DFT results

When trigonal WMoS$_{3}$Se [P3m1] (-3% equibiaxial strain in (0001)) is calculated with GFN1-xTB (tight binding), the average volume per atom is 16.8 A^3/atom. When orthorhombic AuHgPb$_{8}$ [C222] (fixed AuHgSn$_{8}$ cell) is calculated with DFT (PBE) (remark: doubtful), the DOS(E$_{F}$) is 0.332 states/eV per atom. When tetragonal Ca$_{2}$H$_{2}$ClBr [P4mm] (-3% equibiaxial strain in (001)) is calculated with PBE+D3(BJ), the frequency of the lowest Γ-point optical mode (negative values denote imaginary frequencies) is 101.4 cm-1 and the average electronic part of the relative permittivity is 3.902. When MnVAs2 [P-3m1] is calculated with DFT (PBE), the average volume per atom is 15.9 A^3/atom. We ran SevenNet-0 (machine-learned potential) on trigonal TiSnO$_{4}$ [P$\bar{3}$m1] (under 2 GPa pressure) and found that its average volume per atom is 26.5 A^3/atom. We ran DFT (PBEsol) on orthorhombic PtCo$_{2}$Si$_{6}$ [Immm] (remark: doubtful: it includes the strain energy of another functional's geometry) and found that its formation energy is -0.56 eV/atom. We ran r²SCAN+D3(BJ) on hexagonal MoReS$_{2}$Se$_{2}$ [P$\bar{6}$m2] (under biaxial strain of +1.5% in the (0001) plane, other dimensions fixed) and found that its mean NN distance is 2.468 Å, its shortest center-to-vertex distance in the S coordination polyhedron is 2.420 Å and its longest S bond length in the first coordination shell is 2.420 Å. When monoclinic TiGe$_{2}$O$_{6}$ [C2] (+2.25% equibiaxial strain in (001)) is calculated with PET-MAD-S 1.6 (machine-learned potential), the energy difference ΔE with respect to the unstrained lattice is 2.371 meV/atom and the mean in-plane normal stress in the tension-positive convention is 1.092 GPa. We ran MACE-MPA-0 (machine-learned potential) on tetragonal Ca$_{2}$LaNbO$_{6}$ [P4/mmm] and found that its formation energy is -2.69 eV/atom. When tetragonal Cd$_{2}$SSe [P4/nmm] is calculated with r²SCAN+rVV10, the frequency of the lowest Γ-point optical mode (negative values denote imaginary frequencies) is 43.08 cm-1. We ran DFT (PBE) on orthorhombic Cs$_{2}$Au$_{2}$Br$_{3}$Cl$_{3}$ [Fmm2] (under biaxial strain of -3.6% in the (100) plane, other dimensions fixed) (remark: doubtful) and found that its mean NN distance is 2.716 Å, its shortest center-to-vertex distance in the Au coordination polyhedron is 2.363 Å and its longest Au bond length in the first coordination shell is 2.558 Å. When orthorhombic TaMo$_{3}$C$_{4}$ [Cmmm] is calculated with PET-OMAD-S (machine-learned potential), the formation energy is -0.11 eV/atom. When Si9Ge3N16 [P1] (-1.5% biaxial strain in the (100) plane, other dimensions held) is calculated with optB86b-vdW, the computed band gap is 4.11 eV. When TaTe2 [Pa-3] is calculated with SevenNet-0 (machine-learned potential), the average volume per atom is 26.7 A^3/atom. Experiment gives TaTe2 (C2/m) a volume of 26.32 Å³/atom (diffraction). We ran hybrid DFT (HSE06) on an isolated sheet of Cd4SSeTe2 and found that its computed band gap is 0.00 eV. When rhombohedral MgInAlO$_{4}$ [R3m] (under 3 GPa pressure) is calculated with PBEsol+D3(BJ), the computed band gap is 2.50 eV.